DFT results

| Compound | Space group | System | observed | Method | Remark | Result |
|---|---|---|---|---|---|---|
| NaAlTe$_2$ | I4/mcm, #140 | - | - | WC | doubtful | orientationally averaged effective hole mass (harmonic average) 0.481 m_e |
| ordered Sc$_{0.5}$Al$_{0.5}$N | R$\bar{3}$m, #166 | - | - | PW91 | - | E$_f$ -1.53 eV/atom |
| FeNiP$_2$Br$_2$ | Pm, #6 | at p = 6 GPa | - | PBEsol | - | electronic density of states near the Fermi level (within about 0.2 eV) 0.535 states/eV per atom |
| GeSc$_2$Te$_4$ | R3m, #160 | - | - | LDA | - | E$_f$ -0.91 eV/atom |
| Mg$_2$PtLi | P6$_3$/mmc, #194 | - | - | PET-OMAD-S (machine-learned potential) | - | E$_f$ -0.48 eV/atom |
| KLaSn$_2$O$_6$ | Amm2, #38 | biaxially strained by -1% in the (010) plane | - | PBEsol | - | CBM effective mass 0.18 m_e |
| HfTi$_6$N$_7$ | I4/mmm, #139 | biaxially strained by +1% in the (001) plane | - | GFN1-xTB (tight binding) | - | volume per atom 9.4 Å³ per atom |
| Cd$_3$MgS$_2$Se$_2$ | P3m1, #156 | - | - | SCAN | - | theoretical E$_g$ 1.43 eV |
| Mg$_2$SnGeO$_6$ | R3, #146 | - | - | PBE | - | volume per atom 11.1 Å³ per atom |
| inverse spinel MgGa$_2$O$_4$ | Imma, #74 | - | - | PBEsol | doubtful: the differences between the cells may be largely numerical noise or rounding | orientationally averaged effective hole mass (harmonic average) 0.855 m_e |
| Au3Ag3Sn2 | Pmm2 | -1.6% uniaxial strain along [010] | - | PET-OMAD-S (machine-learned potential) | - | volume per atom 18.8 Å³ per atom |
| full-Heusler MnRu$_2$Si | - | - | - | PBEsol | not the ground state | E$_f$ -0.47 eV/atom |
| AgNO$_3$ | R3c, #161 | uniaxial strain ∥ [0001]: -2% | unstrained AgNO3 (R3c): a = 5.16, c = 16.58 Å (diffraction structure determination); unstrained AgNO3 (orthorhombic, Pbca): density 4.35 g/cm³ | PBEsol | - | lattice parameter along the a axis 5.125 Å; lattice constant c 16.62 Å; mass density 4.477 g/cm3; mean nearest-neighbor separation 1.491 Å; minimum first-shell coordination distance d$_{min}$ of N 1.263 Å; longest N–neighbour distance in the first coordination sphere 1.263 Å |
| Au4NF | P-43m | - | - | PBEsol | doubtful | lattice parameter along the a axis 4.775 Å; mean nearest-neighbor separation 2.000 Å |
| Mg$_2$TiSiO$_6$ | R3, #146 | biaxially strained by +0.8% in the (10$\bar{1}$0) plane | - | PBE | - | orientationally averaged effective hole mass (harmonic average) 1.626 m_e; energy relative to the unstrained structure 1.082 meV/atom; average of the two in-plane principal stresses (tension taken as positive) 2.538 GPa |
| Ni3MgO4 | Pm-3n | - | - | PET-OMat-S (machine-learned potential) | - | lowest Γ-point phonon frequency excluding acoustic modes (imaginary reported as negative) -264.6 cm^-1 |